Computed values

Q: What does mTASK give for a Ge-for-P substitution in trigonal ordered Ga₀.₅Al₀.₅P₀.₅As₀.₅ [P3m1] (1 out of 9) (remark: doubtful)?
A: The total spin moment ms of the cell is 0.250 μ_B and the largest local magnetic moment (spin contribution) is 0.041 μ_B.

Q: What does LDA give for a (110) slab of monoclinic CsH₂N [P2₁/m] (9.6 Å thin film)?
A: The calculated minimum direct energy gap is 1.926 eV.

Q: What does BEEF-vdW give for Fe substituting for Mn in MnIr2Co [P4/mmm] (1 in 8) (remark: doubtful: it includes the strain energy of another functional's geometry)?
A: The ΔE_sub is 0.35 eV.

Q: What does TM give for a Mg-for-vanadium substitution in orthorhombic V₂O₅ [Pmmn] (1 out of 8) (remark: doubtful: it includes the strain energy of another functional's geometry)?
A: The ΔE_sub is 5.62 eV.

Task: estimate the r2SCAN result for Ga substituting for Ir in Nb3Ir [Pm-3n] (1 in 8).
Answer: unit-cell parameter a 5.149 Å, average of the 12 shortest interatomic distances from the doping site 2.876 Å and per-atom volume change ΔV/V0 -0.061 %

Task: estimate the HSE06 result for Ga-III [I4/mmm].
Answer: average DOS within approximately ±0.4 eV of the Fermi level 0.350 states/eV per atom

Q: What does PBEsol give for a neutral Sc vacancy in ScPtAg [P4/nmm] (24-atom cell, from the pure elements)?
A: The E_f is 4.02 eV.

Q: What does HSE06 give for a neutral O vacancy (site 7 of 8) in HfSn2GeO8 [Cm] (36-atom cell, from the pure elements)?
A: The E_f is 4.22 eV.

Task: estimate the r2SCAN result for tetragonal VGeO₄ [I4₁md].
Answer: V/N 9.5 Å^3/atom

Task: estimate the PBEsol+DMFT result for neutral antisite Cr on the Sc sublattice in rhombohedral ScIn₂CrS₆ [R3] (40-atom host supercell).
Answer: maximum long-time d-shell magnetic moment in the paramagnetic phase 3.160 μ_B and largest instantaneous d-electron local moment 3.359 μ_B

Q: What does BLYP give for cubic K₂SiF₆ [Fm3̄m]?
A: The V/N is 16.1 Å^3/atom.
Experimentally, it has a volume of 14.99 Å³/atom (diffraction).

Task: estimate the LDA result for orthorhombic LaBi₂Sb₂ [Cmcm].
Answer: average DOS within approximately ±0.2 eV of the Fermi level 0.464 states/eV per atom

Q: What does PBEsol give for an In-for-Al substitution in hexagonal Au₇Al₃ [P6₃mc] (1 out of 12)?
A: The ΔE_sub is 0.52 eV.

Q: What does PBEsol give for a Mn-for-Cu substitution in monoclinic YCuW₂O₈ [P2/c] (1 out of 4)?
A: The total spin moment ms of the cell is 4 μ_B and the largest local magnetic moment (spin contribution) is 4.007 μ_B.

Q: What does r2SCAN give for a (010) slab of orthorhombic Ti₆MoCo₅ [Cmmm] (6.3 Å thin film)?
A: The surface formation energy is 2.19 J/m^2.

Task: estimate the r2SCAN result for a Ni-for-Cr substitution (site 2 of 3) in trigonal Cr₂Se₃ [P3̄1c] (1 out of 16).
Answer: average DOS within approximately ±0.4 eV of the Fermi level 0.204 states/eV per atom, total spin moment ms of the cell 46.03 μ_B and largest local magnetic moment (spin contribution) 3.154 μ_B

Task: estimate the LDA result for monoclinic Sc₂Pt₄Zn₃ [C2/m].
Answer: average DOS within approximately ±0.4 eV of the Fermi level 0.338 states/eV per atom

Q: What does r²SCAN+D3(BJ) give for monoclinic Ag₂BC₁₁F₁₀ [Cm] (pair in the middle configuration)?
A: The total spin moment ms of the cell is 0.000 μ_B and the largest local magnetic moment (spin contribution) is 0.203 μ_B.

Task: estimate the PBEsol result for W substituting for Zn in ZnTe [P6422] (1 in 12).
Answer: ΔE_sub 4.37 eV

Task: estimate the r²SCAN+D3(BJ) result for InGaSSe [R3m].
Answer: unit-cell parameter a 3.799 Å and lattice constant c 48.64 Å

Q: What does PBEsol give for Ba2Ca2Sn2AsP3 [Cm]?
A: The formation enthalpy is -0.86 eV per atom.

Q: What does N12 give for ZrTi2Fe2Cu [I4mm]?
A: The reflectivity R(λ = 589 nm) is 55.17 %, the real refractive index (589 nm) is 3.622, the optical constant k at λ = 589 nm is 3.310, the real refractive index (193 nm) is 0.864 and the optical constant k at λ = 193 nm is 2.379.

Task: estimate the r²SCAN+rVV10 result for the (10-10) surface of Rb2LiCrI6 [P-3m1] (20.5 Å film) (remark: doubtful: it includes the strain energy of another functional's geometry).
Answer: surface formation energy 0.14 J/m^2

Task: estimate the HSE06 result for the (11-20) surface of BaLaNO [R3m] (5.7 Å film).
Answer: calculated E_gap 1.45 eV